{"formula": "orthorhombic NbWMo₂ (100) surface", "sg": "Immm", "case": "9.5 Å thick", "xc": "HISS", "remark": "doubtful: it includes the strain energy of another functional's geometry", "γ_surf [J/m2]": 4.00}
{"formula": "Nb", "sg": "Cccm", "case": "(001) surface, 4.8 Å film", "xc": "PBEsol", "γ_surf [J/m2]": 2.18, "lab value": "Nb (Im-3m): mean surface energy 2.1 J/m² (high temperature, near melting point)"}
{"formula": "CoPt", "sg": "P4/nmm", "case": "(001) surface, 7.2 Å film", "xc": "HSE06", "remark": "doubtful: it includes the strain energy of another functional's geometry", "γ_surf [J/m2]": 1.14}
{"formula": "hexagonal Sr₂PdCuAs₂", "sg": "P6̄m2", "xc": "PBEsol", "lowest zone-center optical phonon frequency (negative if imaginary) [1/cm]": 70.46}
{"formula": "trigonal ordered W₀.₅Mo₀.₅S₁.₂₅Te₀.₇₅", "sg": "P3m1", "case": "neutral vacancy on the Te sublattice (site 2 of 3), 48 atoms per supercell", "xc": "HSE06", "theoretical HOMO-LUMO energy gap ΔEHL [eV]": 0.192, "cell spin magnetic moment [Bohr magnetons]": 0.000, "largest local magnetic moment (spin contribution) [Bohr magnetons]": 0.000}
{"formula": "monoclinic Be₃Se₂S", "sg": "C2/m", "xc": "r2SCAN+D3(BJ)", "mean atomic volume [Å³ per atom]": 17.4}
{"formula": "monoclinic K₂NaInAs₂", "sg": "C2/c", "case": "neutral In-on-K antisite, supercell size: 24 atoms, reference: pure elements", "xc": "MS1", "remark": "doubtful: it includes the strain energy of another functional's geometry", "formation energy [eV]": 1.43}
{"formula": "rocksalt titanium nitride", "sg": "Fm3̄m", "xc": "LDA", "mean atomic volume [Å³ per atom]": 9.1, "lab value": "volume 9.49 Å³/atom (diffraction)"}
{"formula": "Sc4CNS2", "sg": "P2/m", "xc": "r2SCAN+D3(BJ)", "mean atomic volume [Å³ per atom]": 14.5}
{"formula": "monoclinic ReOF₂", "sg": "C2/m", "case": "2D form, 2 layers thick", "xc": "r2SCAN+rVV10", "mean density of states in a window of roughly ±0.2 eV centred on EF [states/eV per atom]": 0.179}
{"formula": "triclinic TaNb₅As₂P₄", "sg": "P1", "case": "neutral vacancy on the As sublattice (site 1 of 2), 48 atoms per supercell", "xc": "HSE06", "theoretical HOMO-LUMO energy gap ΔEHL [eV]": 0.000}
{"formula": "tetragonal SrZn₃Ga", "sg": "I4mm", "case": "neutral interstitial O atom, 25 atoms per supercell", "xc": "r²SCAN", "largest displacement magnitude among host-lattice atoms [Å]": 0.731}